## BaIn2Pb2 in I4/mmm
DFT-r2SCAN results
frequency of the highest optical mode at q = 0 neglecting LO–TO splitting: 159 1/cm
frequency of the lowest-lying optical mode: 32 1/cm
frequency of Ba vibrating in phase with its periodic images: 47 1/cm

## BiAlCl6 in P-31c
r2SCAN+rVV10 results
frequency of the highest optical mode at q = 0 neglecting LO–TO splitting: 379 1/cm
dominant Raman peak position (120–400 cm⁻¹ window): 265 1/cm
absolute Raman efficiency of the dominant line in the 120–400 cm⁻¹ window: 343.0 10⁻⁹ per cm and steradian
total Raman dS/dΩ (non-LO modes, 120–400 cm⁻¹): 649.8 10⁻⁹ per cm and steradian
area of the dominant Raman band in the 120–400 cm⁻¹ window normalised to the whole-spectrum area: 48 %

## ordered Cs0.5Rb0.5N3 in P4/mbm
DFT-r2SCAN results
frequency of the highest optical mode at q = 0 neglecting LO–TO splitting: 2105 1/cm
dominant Raman peak position (120–400 cm⁻¹ window): 153 1/cm
absolute Raman efficiency of the dominant line in the 120–400 cm⁻¹ window: 471.7 10⁻⁹ per cm and steradian
total Raman dS/dΩ (non-LO modes, 120–400 cm⁻¹): 803.6 10⁻⁹ per cm and steradian
area of the dominant Raman band in the 120–400 cm⁻¹ window normalised to the whole-spectrum area: 42 %

## LiMgBr3 in R-3
r2SCAN+rVV10 results
frequency of the highest optical mode at q = 0 neglecting LO–TO splitting: 309 1/cm
dominant Raman peak position (120–400 cm⁻¹ window): 148 1/cm
absolute Raman efficiency of the dominant line in the 120–400 cm⁻¹ window: 63.8 10⁻⁹ per cm and steradian
total Raman dS/dΩ (non-LO modes, 120–400 cm⁻¹): 69.7 10⁻⁹ per cm and steradian
area of the dominant Raman band in the 120–400 cm⁻¹ window normalised to the whole-spectrum area: 75 %

## LiSi8 in P-6m2
DFT-r2SCAN results
frequency of the highest optical mode at q = 0 neglecting LO–TO splitting: 491 1/cm
frequency of the lowest-lying optical mode: 99 1/cm
RMS phonon frequency: 332 1/cm

## BeKSb in P6_3/mmc
DFT-r2SCAN results
frequency of the highest optical mode at q = 0 neglecting LO–TO splitting: 497 1/cm
ν (strongest IR line): 497 1/cm
strength of the most intense infrared absorption line normalised to the summed strength of all lines: 84 %
integrated intensity of the strongest infrared band: 667 km/mol per formula unit
ΣI_IR/V (all modes): 9.50 km/mol per Å³

## MgMoO4·H2O in P-1
DFT-r2SCAN results
frequency of the highest optical mode at q = 0 neglecting LO–TO splitting: 3652 1/cm
dominant Raman peak position (700–1400 cm⁻¹ window): 973 1/cm
absolute Raman efficiency of the dominant line in the 700–1400 cm⁻¹ window: 116.8 10⁻⁹ per cm and steradian
total Raman dS/dΩ (non-LO modes, 700–1400 cm⁻¹): 195.4 10⁻⁹ per cm and steradian
area of the dominant Raman band in the 700–1400 cm⁻¹ window normalised to the whole-spectrum area: 22 %

## FeGd2H6 in Fm-3m
DFT-r2SCAN results
frequency of the highest optical mode at q = 0 neglecting LO–TO splitting: 1421 1/cm
frequency of the lowest-lying optical mode: 135 1/cm
frequency of H vibrating in phase with its periodic images: 1023 1/cm

## RbPb2Cl5 in I4/mcm
r2SCAN+rVV10 results
frequency of the highest optical mode at q = 0 neglecting LO–TO splitting: 220 1/cm
frequency ω of the phonon with the highest Raman intensity: 208 1/cm
differential Raman cross-section per unit volume of the most intense peak above 50 cm⁻¹: 364.0 10⁻⁹ per cm and steradian
differential Raman cross-section per unit volume summed over all non-LO lines above 50 cm⁻¹: 890.5 10⁻⁹ per cm and steradian
Raman peak area ratio A_strongest/A_total for non-LO modes above 50 cm⁻¹: 41 %

## HISr in P4/nmm
DFT-r2SCAN results
frequency of the highest optical mode at q = 0 neglecting LO–TO splitting: 914 1/cm
ν (strongest IR line): 743 1/cm
strength of the most intense infrared absorption line normalised to the summed strength of all lines: 67 %
integrated intensity of the strongest infrared band: 2161 km/mol per formula unit
ΣI_IR/V (all modes): 39.31 km/mol per Å³

## γ-O2Te
DFT-r2SCAN results
frequency of the highest optical mode at q = 0 neglecting LO–TO splitting: 812 1/cm
dominant Raman peak position (120–400 cm⁻¹ window): 183 1/cm
absolute Raman efficiency of the dominant line in the 120–400 cm⁻¹ window: 324.3 10⁻⁹ per cm and steradian
total Raman dS/dΩ (non-LO modes, 120–400 cm⁻¹): 702.4 10⁻⁹ per cm and steradian
area of the dominant Raman band in the 120–400 cm⁻¹ window normalised to the whole-spectrum area: 12 %
experimental value: O2Te (P43212): highest zone-centre phonon 786 cm⁻¹ (single crystal, 85 K, Raman scattering)

## F5SnTl in P4/m
r2SCAN+rVV10 results
frequency of the highest optical mode at q = 0 neglecting LO–TO splitting: 585 1/cm
dominant Raman peak position (120–400 cm⁻¹ window): 150 1/cm
absolute Raman efficiency of the dominant line in the 120–400 cm⁻¹ window: 84.8 10⁻⁹ per cm and steradian
total Raman dS/dΩ (non-LO modes, 120–400 cm⁻¹): 94.4 10⁻⁹ per cm and steradian
area of the dominant Raman band in the 120–400 cm⁻¹ window normalised to the whole-spectrum area: 35 %

## marcasite-type FeP2
DFT-r2SCAN results
frequency of the highest optical mode at q = 0 neglecting LO–TO splitting: 497 1/cm
frequency of the lowest-lying optical mode: 223 1/cm
RMS phonon frequency: 331 1/cm

## LuNaO2 in R-3m
DFT-r2SCAN results
frequency of the highest optical mode at q = 0 neglecting LO–TO splitting: 510 1/cm
frequency ω of the phonon with the highest Raman intensity: 391 1/cm
differential Raman cross-section per unit volume of the most intense peak above 50 cm⁻¹: 51.9 10⁻⁹ per cm and steradian
differential Raman cross-section per unit volume summed over all non-LO lines above 50 cm⁻¹: 58.7 10⁻⁹ per cm and steradian
Raman peak area ratio A_strongest/A_total for non-LO modes above 50 cm⁻¹: 88 %

## B2LaPt6 in P6/mmm
DFT-r2SCAN results
frequency of the highest optical mode at q = 0 neglecting LO–TO splitting: 611 1/cm
frequency of the lowest-lying optical mode: 80 1/cm
frequency of La vibrating in phase with its periodic images: 109 1/cm

## H3TaV in P4/nmm
DFT-r2SCAN results
frequency of the highest optical mode at q = 0 neglecting LO–TO splitting: 1411 1/cm
frequency of the lowest-lying optical mode: 99 1/cm
frequency of H vibrating in phase with its periodic images: 1255 1/cm

## O2PdRb2 in Immm
DFT-r2SCAN results
frequency of the highest optical mode at q = 0 neglecting LO–TO splitting: 505 1/cm
ν (strongest IR line): 432 1/cm
strength of the most intense infrared absorption line normalised to the summed strength of all lines: 68 %
integrated intensity of the strongest infrared band: 1351 km/mol per formula unit
ΣI_IR/V (all modes): 22.18 km/mol per Å³

## F2HLiSr in P4/mmm
DFT-r2SCAN results
frequency of the highest optical mode at q = 0 neglecting LO–TO splitting: 1151 1/cm
ν (strongest IR line): 621 1/cm
strength of the most intense infrared absorption line normalised to the summed strength of all lines: 43 %
integrated intensity of the strongest infrared band: 1443 km/mol per formula unit
ΣI_IR/V (all modes): 60.97 km/mol per Å³

## Br2Mg in Ibam
r2SCAN+rVV10 results
frequency of the highest optical mode at q = 0 neglecting LO–TO splitting: 360 1/cm
dominant Raman peak position (120–400 cm⁻¹ window): 166 1/cm
absolute Raman efficiency of the dominant line in the 120–400 cm⁻¹ window: 163.4 10⁻⁹ per cm and steradian
total Raman dS/dΩ (non-LO modes, 120–400 cm⁻¹): 209.1 10⁻⁹ per cm and steradian
area of the dominant Raman band in the 120–400 cm⁻¹ window normalised to the whole-spectrum area: 63 %

## BiOF in P213
DFT-r2SCAN results
frequency of the highest optical mode at q = 0 neglecting LO–TO splitting: 532 1/cm
dominant Raman peak position (120–400 cm⁻¹ window): 232 1/cm
absolute Raman efficiency of the dominant line in the 120–400 cm⁻¹ window: 273.2 10⁻⁹ per cm and steradian
total Raman dS/dΩ (non-LO modes, 120–400 cm⁻¹): 573.6 10⁻⁹ per cm and steradian
area of the dominant Raman band in the 120–400 cm⁻¹ window normalised to the whole-spectrum area: 20 %

## Cl3LiYb in Cmcm
r2SCAN+D4 results
frequency of the highest optical mode at q = 0 neglecting LO–TO splitting: 366 1/cm

## K4PtH6 in R-3m
DFT-r2SCAN results
frequency of the highest optical mode at q = 0 neglecting LO–TO splitting: 2016 1/cm
frequency of the lowest-lying optical mode: 51 1/cm
frequency of H vibrating in phase with its periodic images: 1239 1/cm

## SnBrCl in Pnma
r2SCAN+rVV10 results
frequency of the highest optical mode at q = 0 neglecting LO–TO splitting: 222 1/cm
dominant Raman peak position (120–400 cm⁻¹ window): 204 1/cm
absolute Raman efficiency of the dominant line in the 120–400 cm⁻¹ window: 705.1 10⁻⁹ per cm and steradian
total Raman dS/dΩ (non-LO modes, 120–400 cm⁻¹): 2024.7 10⁻⁹ per cm and steradian
area of the dominant Raman band in the 120–400 cm⁻¹ window normalised to the whole-spectrum area: 16 %

## HoAl3 in Pm-3m
DFT-r2SCAN results
frequency of the highest optical mode at q = 0 neglecting LO–TO splitting: 286 1/cm
frequency of the lowest-lying optical mode: 180 1/cm
RMS phonon frequency: 213 1/cm

## C2Na3Pd in P-31m
DFT-r2SCAN results
frequency of the highest optical mode at q = 0 neglecting LO–TO splitting: 1853 1/cm
frequency of the lowest-lying optical mode: 49 1/cm
RMS phonon frequency: 494 1/cm

## HfKLuSe4 in P2/m
DFT-r2SCAN results
frequency of the highest optical mode at q = 0 neglecting LO–TO splitting: 203 1/cm

## KInCl4 in I41/a
DFT-r2SCAN results
frequency of the highest optical mode at q = 0 neglecting LO–TO splitting: 317 1/cm
dominant Raman peak position (120–400 cm⁻¹ window): 303 1/cm
absolute Raman efficiency of the dominant line in the 120–400 cm⁻¹ window: 193.9 10⁻⁹ per cm and steradian
total Raman dS/dΩ (non-LO modes, 120–400 cm⁻¹): 305.0 10⁻⁹ per cm and steradian
area of the dominant Raman band in the 120–400 cm⁻¹ window normalised to the whole-spectrum area: 43 %

## CuN3Sr3Zn in I4mm
DFT-r2SCAN results
frequency of the highest optical mode at q = 0 neglecting LO–TO splitting: 790 1/cm

## Au3CaCu2 in P6/mmm
DFT-r2SCAN results
frequency of the highest optical mode at q = 0 neglecting LO–TO splitting: 235 1/cm
frequency of the lowest-lying optical mode: 38 1/cm
frequency of Ca vibrating in phase with its periodic images: 102 1/cm

## Ba2INaO6 in Fm-3m
DFT-r2SCAN results
frequency of the highest optical mode at q = 0 neglecting LO–TO splitting: 721 1/cm
strength of the most intense infrared absorption line normalised to the summed strength of all lines: 38 %
integrated intensity of the strongest infrared band: 1895 km/mol per formula unit
ΣI_IR/V (all modes): 33.88 km/mol per Å³
experimental value: highest zone-centre phonon 717 cm⁻¹ (powder, Raman spectroscopy)

## BrOSb in Pmn2_1
r2SCAN+D4 results
frequency of the highest optical mode at q = 0 neglecting LO–TO splitting: 573 1/cm

## cubic O2Zr in Fm-3m
DFT-r2SCAN results
frequency of the highest optical mode at q = 0 neglecting LO–TO splitting: 575 1/cm
ν (strongest IR line): 245 1/cm
strength of the most intense infrared absorption line normalised to the summed strength of all lines: 100 %
integrated intensity of the strongest infrared band: 3990 km/mol per formula unit
ΣI_IR/V (all modes): 121.29 km/mol per Å³
experimental value: O2Zr (monoclinic, P21/c): highest zone-centre phonon 753 cm⁻¹ (powder, Raman spectroscopy)